Calculated properties

When lithium indate (space group P4/nmm) (+0.75% biaxial strain in the (001) plane) is calculated with LDA, the volume is 11.3 Å³/atom.

When Zr3Ge3N8 (space group R3) is calculated with SevenNet-0 (machine-learned potential), the volume is 14.0 Å³/atom.

When NbTaSrLi2O7 (space group I4mm) is calculated with SevenNet-l3i5 (machine-learned potential), the volume is 12.3 Å³/atom.

We ran r²SCAN on Y2La4O9 (space group C2/m) and found that its volume is 15.4 Å³/atom.

When HfNbO4 (space group P21/c) is calculated with PBE, the volume is 12.4 Å³/atom.

As measured, Se (P21/c) has a volume of 30.13 Å³/atom (diffraction). When Se (space group Pbam) is calculated with LDA, the volume is 21.4 Å³/atom.

When TiTaC2 (space group P4/mmm) is calculated with PBEsol, the volume is 10.5 Å³/atom.

We ran SevenNet-0 (machine-learned potential) on VRuO4 (space group P21/c) and found that its volume is 9.7 Å³/atom.